rhombohedral Li3MoO3F3 [#146] by optB88-vdW => formation energy -2.81 eV per atom
zinc selenide, +0.5% uniaxial strain along [110] by r2SCAN meta-GGA => volume 22.8 Å³ per atom [lab value: unstrained ZnSe (F-43m): volume 22.76 Å³/atom (diffraction)]
hexagonal ZrAuIn [#194] by optB88-vdW => density of states within about 0.2 eV of the Fermi level 0.382 states/eV per atom
3R-tungsten diselenide [#160] by rVV10 => volume 21.4 Å³ per atom [lab value: WSe2 (P63/mmc): volume 20.26 Å³/atom (diffraction)]
La6MoS12 [R-3] by PET-OMAD-S (machine-learned potential) => shear modulus (Hill average) 12.34 GPa, Young's modulus (Hill average) 33.43 GPa, elastic constant C11 70.09 GPa, elastic constant C12 40.29 GPa, elastic constant C13 26.63 GPa, elastic constant C33 39.85 GPa
monoclinic Sr2CaZr3N6 [#12] by HSE03 => volume 14.1 Å³ per atom
Fe2Pt2Al [C2/m] by LDA+SOC => density of states within about 0.2 eV of the Fermi level 0.856 states/eV per atom, largest spin moment on one atom 2.406 μB, largest orbital moment on one atom, in size 0.039 μB
LaY3Ni4 [Cm] by r2SCAN meta-GGA => density 6.444 g/cm³, mean distance to the nearest neighbour 2.697 Å, lattice constant a 7.543 Å, lattice constant b 8.512 Å, lattice constant c 5.474 Å, β of the conventional cell 110.1 °
tetragonal Y6Mg2AlIn3 [#107], on the lattice of Y6Zn2AlIn3 by DFT (PBEsol) => density of states within about 0.4 eV of the Fermi level 0.655 states/eV per atom
cubic Ca2Sc6O [#225] by WC => density of states within about 0.2 eV of the Fermi level 1.633 states/eV per atom
orthorhombic La2Al3Si [#25] by r2SCAN+D3(BJ) (remark: doubtful) => density of states within about 0.2 eV of the Fermi level 0.343 states/eV per atom
RaAl2Br6 [R3] by r2SCAN+D3(BJ) => hole mass (harmonic mean over directions) 2.083 m_e
As4Te4SeS [P2/m] by MACE-MPA-0+D3(BJ) (machine-learned potential) (remark: without LO-TO splitting) => highest zone-center phonon frequency 218 cm⁻¹
triclinic Ba3As5PN8O6 [#1] by HSE06 hybrid DFT => mean distance from As to its 4 nearest neighbours 1.756 Å
triclinic ZnGa2Se3Te [#1] by DFT (PBEsol) (remark: doubtful) => mean electronic relative permittivity 8.839, long-wavelength refractive index (mean over directions) 2.973
rhombohedral Sr2CuSi [#160], on the lattice of Sr2CuGa by HSE06 hybrid DFT => density of states within about 0.2 eV of the Fermi level 0.472 states/eV per atom, spin polarisation near the Fermi level 15.71 %, largest spin moment on one atom 0.057 μB
orthorhombic GaAlPSb [#26] by r2SCAN meta-GGA => mean electron effective mass 0.18 electron masses
orthorhombic Al4GaN4As [#44] by PET-MAD-S 1.6 (machine-learned potential) => shear modulus (Hill average) 82.26 GPa, Young's modulus (Hill average) 210.8 GPa, Poisson's ratio (Hill average) 0.281, Vickers hardness (empirical estimate) 12.42 GPa, longitudinal speed of sound in a polycrystal 8.117 km/s, transverse speed of sound in a polycrystal 4.477 km/s
tetragonal MoCr7 [#139] by DFT-LDA => calculated band gap 0.00 eV
cubic Be4SO7 [#216] by G0W0+BSE => binding energy of the lowest direct exciton 0.539 eV, refractive index at 589 nm with excitons 1.722
trigonal Fe2Co [#164], -1.5% biaxial strain in the (0001) plane by DFT (PBEsol) => volume 10.8 Å³ per atom
rhombohedral cadmium selenide [#160] by r2SCAN meta-GGA (remark: without LO-TO splitting) => highest zone-center phonon frequency 190 cm⁻¹
PbScO2F [P21/m] by DFT (PBEsol) => elastic Debye temperature 255.8 K, hole mass (harmonic mean over directions) 1.437 m_e
Ta2CuAl [I4/mmm] by HSE06 hybrid DFT => lowest optical phonon at the zone centre (negative if imaginary) 107.6 cm⁻¹